Crystal	Symmetry	Case	Method	Remark	Bulk modulus B [GPa]	measured
TaWO5	Amm2	-	PET-OMat-S (machine-learned potential)	-	200	-
Zr3CN2	C2/m	C2/m configuration, 44% heteroatomic pairs	PET-OMAD-S (machine-learned potential)	-	232	-
WC-type NbN	P-6m2	-	GGA-PBE	-	314	NbN (hexagonal epsilon-NbN, P63/mmc): bulk modulus = 360 GPa (powder, synchrotron XRD in diamond-anvil cell)
CuAl2	I4/mmm	-	GGA-PBEsol	-	104	CuAl2 (I4/mcm): bulk modulus = 113.4 GPa (4.2 K, ultrasonic pulse-echo)
LiMgP	P4/nmm	-	GGA-PBEsol	-	60	-
RbLi2Sb	Fm-3m	-	MACE-MPA-0 (machine-learned potential)	-	27	-
Ba3ZrSn2O9	P4/mmm	-	r²SCAN	-	160	-
ferrite (Fe)	-	-	GGA-PBEsol	-	216	bulk modulus = 168 GPa (α, 300 K)
In6N5As	Cm	-	PET-MAD-S 1.6 (machine-learned potential)	-	115	-
γ-CuI	-	-	GGA-PBEsol	-	48	bulk modulus = 36.6 GPa (powder, high-pressure neutron diffraction)
Zn2SeTe	P2	-	Stillinger-Weber (force field)	doubtful: it relaxed to a cell whose proportions differ from the given one's by over 8%	93	-
2H-Ge	-	-	GGA-PBEsol	-	67	Ge (phase not stated): bulk modulus = 76.2 GPa (single crystal, 173 K, from single-crystal stiffnesses)
TiIrO4	Cmmm	-	PW91	-	245	-
AgCuI2	P3m1	-	GGA-PBEsol	-	40	-
Na3Bi2PS6	P-3m1	-	MACE-MPA-0 (machine-learned potential)	-	41	-
InGa2P2Sb	Imm2	-	PET-OMat-S (machine-learned potential)	-	57	-
AlYO3	P3m1	-	SevenNet-0 (machine-learned potential)	-	60	AlYO3 (GdFeO3-type perovskite, Pnma): bulk modulus = 192 GPa (isothermal, from high-pressure compression)
In2AlGaTe6	P1	-	MACE-MPA-0 (machine-learned potential)	-	21	-
B2 WMo	Pm-3m	relaxed from P4/mmm	GGA-PBEsol	-	303	-
CuAl3	C2/m	-	GGA-PBEsol	-	100	-
LuZrPt4	F-43m	-	PET-OMat-S (machine-learned potential)	-	185	-
TaNb	Pm-3m	at 4 GPa	GGA-PBE	-	200	-
cubic SrTiO3	Pm-3m	-	GGA-PBEsol	-	192	bulk modulus = 183 GPa (cubic, polycrystal, 293 K, isotropic average from single-crystal data)
Al3NAs2	I-4m2	-	r²SCAN	-	101	-
Mn2FePtPd4	Pmm2	-	MACE-MPA-0 (machine-learned potential)	not the ground state	154	-
CoNi2Ge6	I4/mmm	-	GGA-PBE	-	105	-
AuCu3-type ScIn3	Pm-3m	-	SevenNet-0 (machine-learned potential)	-	61	-
ZrVSe4	P4/mmm	-	PET-OMat-S (machine-learned potential)	-	82	-
SrAg2ZrTe4	Cmm2	-	SevenNet-l3i5 (machine-learned potential)	-	19	-
diamond (C)	-	-	MACE-MPA-0 (machine-learned potential)	-	359	bulk modulus = 442 GPa (cubic, 298 K)
HfTi3TaN5	R3m	-	SevenNet-l3i5 (machine-learned potential)	-	268	-
rock-salt LiBr	Fm-3m	-	MACE-MPA-0 (machine-learned potential)	-	26	bulk modulus = 23.8 GPa (NaCl structure, 298 K, adiabatic)